Task: estimate the DFT-LDA result for SiZr2TiO8 in Pmm2 (remark: doubtful).
Answer: direction-averaged hole mass mh (harmonic mean) 1.879 mₑ

Task: estimate the vdW-DF result for ordered CuCl₀.₂₅I₀.₇₅ in Cm (at 0.5 GPa).
Answer: direction-averaged hole mass mh (harmonic mean) 0.737 mₑ

Task: estimate the HSE06@PBE result for Li4GeCO6 in C2 (at 16 GPa).
Answer: computed direct band gap 6.885 eV

Task: estimate the DFT (PBE) result for rhombohedral aluminum carbide in R3̄m (-1.5% biaxial strain in the (0001) plane).
Answer: εzz (z normal to the (0001) plane) 0.452 %

Task: estimate the PBEsol+D3(BJ) result for KCuSeO6 in P312 (at 12 GPa) (remark: doubtful).
Answer: direction-averaged hole mass mh (harmonic mean) 3.255 mₑ

Task: estimate the EAM (force field) result for the Cu-Zr-Pd compound Cu₂ZrPd in P4/mmm.
Answer: c44 80.88 GPa, ν_VRH 0.387, aggregate compressional wave velocity VP 4.543 km s⁻¹, speed of sound (shear waves, polycrystal) 1.952 km s⁻¹ and θD from elastic constants 266.9 K

Task: estimate the TASK result for Sn2GeSeTe2 in P3m1 (+1.5% shear strain between [1-100] and [0001]) (remark: doubtful: the k-points may have missed a band edge, or a crossing of bands).
Answer: computed bandgap 0.78 eV

Q: What does DFT (PBE) give for the Li-Pr-Tl compound LiPrTl₂ in R3̄m (-3.6% biaxial strain in the (10-10) plane)?
A: The net spin moment is 0.00 μB per atom.

Task: estimate the DFT (PBEsol) result for the Ir-Cu compound Ir₂Cu in Fm3̄m.
Answer: ΔEf 0.85 eV/atom

Q: What does HSE06@PBE give for KLiNb₂O₆ (potassium lithium niobium oxide) in C2?
A: The computed bandgap is 5.62 eV.

Task: estimate the DFT (PBE) result for LuFe₂SiC in Cmcm.
Answer: net spin moment 0.00 μB per atom

Q: What does DFT (PBE) give for alpha-lithium aluminate in R3̄m (+2.4% biaxial strain in the (0001) plane, other dimensions held)?
A: The static dielectric constant κ is 15.4.

Task: estimate the DFT (PBE) result for In₂GaAlO₆ (indium gallium aluminum oxide) in R3 (+2.4% uniaxial strain along [1-100]).
Answer: unit-cell parameter a 5.347 Å, lattice parameter c 13.74 Å, crystallographic density Dx 6.294 g/cm^3, average distance from each atom to its closest neighbor 1.976 Å, shortest Al–X distance (X in the first shell) 1.896 Å and largest Al–ligand distance in the first coordination shell 2.063 Å

As measured, unstrained ZrO2 (monoclinic, P21/c) has a smallest direct gap of 5.3 eV (electron energy loss spectroscopy).
Q: What does HSE06@PBE give for monoclinic zirconia in P2₁/c (+1% uniaxial strain along [010])?
A: The computed direct band gap is 5.655 eV.

Q: What does DFT (PBEsol) give for Hg₄Zn₂Se₃Te₃ in Pm (+2% biaxial strain in the (100) plane)?
A: The strain energy is 4.909 meV atom⁻¹ and the ⟨σ∥⟩ (tension positive) is 1.387 GPa.

Q: What does optB88-vdW give for NaLaTi₂O₆ (sodium lanthanum titanate) in P4/mmm (remark: doubtful: it includes the strain energy of another functional's geometry)?
A: The ΔEf is -3.44 eV/atom.